First-principles data

With r2SCAN+rVV10, we obtain for CdSnO2 (P4mm) (on the lattice of MgSnO2) a calculated band gap of 0.68 eV.

Calculations on Nb2SiN (P4/mmm) (+2.25% shear strain between [110] and [001]) with PET-OMAD-S (machine-learned potential) yield a total energy per atom referenced to zero strain of 1.156 meV/atom and a shear stress component of 1.196 GPa.

With DFT-PBEsol, we obtain for AlVC2 (R3m) a formation energy from the elements of 0.21 eV atom⁻¹.

Calculations on LaSb2 (Cmce) with DFT-PBEsol yield a lattice constant a of 6.323 angstrom, a cell parameter along the b axis of 6.205 angstrom, a c lattice constant of 18.04 angstrom, a ρ of 7.179 g/cm3, a mean nearest-neighbour (NN) spacing of 3.045 angstrom and a minimum first-shell distance around Sb of 2.844 angstrom. Experimentally, it has a = 6.316, b = 6.197, c = 18.495 Å (powder X-ray diffraction, on the paper's own axes).

With PBE+D3(BJ), we obtain for SnZnO2 (Pm) (remark: doubtful: the gap is so narrow that the bands may be inverted) a reciprocal of the direction-averaged inverse hole effective mass of 1.701 m_e.

Calculations on 2H-WSe2 (P63/mmc) (+3% uniaxial strain along [11-20]) with PBE0 yield a calculated band gap of 2.00 eV. As measured, unstrained WSe2 (P63/mmc) has a band gap of 1.2 eV (indirect).

Calculations on CrVO4-type PVO4 (-2.4% uniaxial strain along [100]) with DFT-r2SCAN (remark: not the ground state) yield a net magnetic moment μ of 0.33 μ_B/atom.

With PET-MAD-S 1.6 (machine-learned potential), we obtain for K5AgTe3 (P-62m) a wavenumber of the lowest-lying optical phonon at the Brillouin zone centre (negative if imaginary) of 34.08 cm-1.

Calculations on Zr4CN2 (I4/mmm) (+3% uniaxial strain along [110]) with DFT-PBEsol yield an average volume per atom of 14.0 Å^3/atom.

With DFT (LDA), we obtain for AuAlSe2 (Pmn21) (-2.4% uniaxial strain along [100]) a calculated band gap of 0.16 eV.

Calculations on Sr3CdCrO6 (R-3c) with PBE+U yield an average volume per atom of 14.3 Å^3/atom.

Calculations on In4P3Sb (Cm) with PET-OMat-S (machine-learned potential) yield a shear modulus (VRH average) of 26.96 GPa, an E_Hill of 68.54 GPa, a Poisson's ratio (Hill) of 0.271, a Vickers hardness (empirical model) of 4.071 GPa, a longitudinal sound velocity vl (polycrystalline) of 4.201 km s⁻¹ and a polycrystalline transverse sound velocity of 2.354 km s⁻¹.

Calculations on PbGa2Te4 (I-4m2) with DFT-PBEsol yield a formation energy from the elements of -0.05 eV atom⁻¹.

Calculations on BaFe9P5 (P63/mmc) with DFT-PBE yield a net magnetic moment μ of 0.67 μ_B/atom.

Calculations on CoZrH3 (Cmcm) (no spin) with DFT (LDA) (remark: doubtful: it includes the strain energy of another functional's geometry) yield an energy relative to the ferromagnetically initialized state of -1.02 meV per Co atom.

Calculations on Ti2IrPdSi4 (Pm) (+0.75% uniaxial strain along [010]) with DFT-PBE yield an average volume per atom of 14.7 Å^3/atom.